First-principles data

Cs2O (Fm-3m)
functional: r2SCAN meta-GGA
formation enthalpy: -1.04 eV per atom
observed: Cs2O (R-3m): formation enthalpy = -82.1 kcal/mol (298 K)

Rb2AsS3 (C2/m)
functional: r2SCAN meta-GGA
formation enthalpy: -0.93 eV per atom

α-GaO2H (Pnma)
functional: r2SCAN meta-GGA
formation enthalpy: -1.72 eV per atom
observed: formation enthalpy = -705.1 kJ/mol (powder, from solubility measurements and heat-capacity entropy)

GaCuSeS (I212121)
functional: r2SCAN meta-GGA
formation enthalpy: -0.64 eV per atom